DFT results

crystal; space group; case; measured; theory; remark; result
cubic AgPd₂Mg; Fm-3m; -; -; LDA; -; "density of states within about 0.2 eV of the Fermi level 0.183 states/eV per atom; mean Fermi velocity 9.807 10⁵ m/s"
orthorhombic YB; Cmcm; -; -; LDA; -; "density of states within about 0.2 eV of the Fermi level 0.653 states/eV per atom; mean Fermi velocity 4.001 10⁵ m/s"
zinc-blende manganese telluride; -; -; MnTe (F-43m): Young's modulus = 34 GPa (film, nanoindentation on the), C11 = 50 GPa (film, Brillouin light scattering); LDA; not the ground state; "density of states within about 0.2 eV of the Fermi level 0.998 states/eV per atom; mean Fermi velocity 3.040 10⁵ m/s; spin polarisation near the Fermi level -36.06 %; shear modulus (Hill average) 8.15 GPa; Young's modulus (Hill average) 22.53 GPa; elastic constant C11 39.69 GPa"
hexagonal Pt₃Mo; P6₃/mmc; cell parameters taken from MoNi₃; -; vdW-DF-cx; -; density of states within about 0.2 eV of the Fermi level 0.631 states/eV per atom
tetragonal TlAu₄Ca₅; P4/mmm; -; -; GGA-PBEsol; -; density of states within about 0.2 eV of the Fermi level 0.633 states/eV per atom
monoclinic La₄SbP₂Te; P2/m; cell parameters taken from La₄SbP₂Se; -; LDA; -; density of states within about 0.2 eV of the Fermi level 0.295 states/eV per atom
trigonal Sn₂Pb₇; P-31m; -; -; GGA-PBEsol; doubtful; density of states within about 0.2 eV of the Fermi level 0.424 states/eV per atom
cubic perovskite NbCaO₃; -; -; -; r²SCAN; -; density of states within about 0.2 eV of the Fermi level 0.239 states/eV per atom
tetragonal LiNi₅P; P4/mmm; -; -; r²SCAN; -; "density of states within about 0.2 eV of the Fermi level 0.818 states/eV per atom; spin polarisation near the Fermi level -58.38 %; largest spin moment on one atom 0.500 μB"
monoclinic Sb₂B₂PAs₃; Cm; -; -; SCAN+rVV10; -; density of states within about 0.2 eV of the Fermi level 0.159 states/eV per atom
hexagonal MnNbC; P-62m; -; -; rSCAN; -; density of states within about 0.2 eV of the Fermi level 0.551 states/eV per atom
tetragonal Al₂W₅Ti; P-4m2; -; -; HSE; -; "density of states within about 0.2 eV of the Fermi level 0.327 states/eV per atom; shear modulus (Hill average) 129.6 GPa; Young's modulus (Hill average) 330.6 GPa; elastic constant C11 492.5 GPa; elastic constant C12 118.8 GPa; elastic constant C13 128.9 GPa"
MgAuAs; P63/mmc; -; -; LDA; doubtful; density of states within about 0.2 eV of the Fermi level 0.178 states/eV per atom
rhombohedral NiFe₃S₆; R-3; -; -; LDA; -; "density of states within about 0.2 eV of the Fermi level 1.010 states/eV per atom; spin polarisation near the Fermi level -31.35 %; largest spin moment on one atom 0.632 μB"
orthorhombic SnAu₅As₂; Immm; -; -; r²SCAN; -; density of states within about 0.2 eV of the Fermi level 0.353 states/eV per atom
Fe5CoSi2; P-4m2; -; -; SOGGA11; -; "density of states within about 0.2 eV of the Fermi level 0.654 states/eV per atom; spin polarisation near the Fermi level 9.67 %; largest spin moment on one atom 2.578 μB"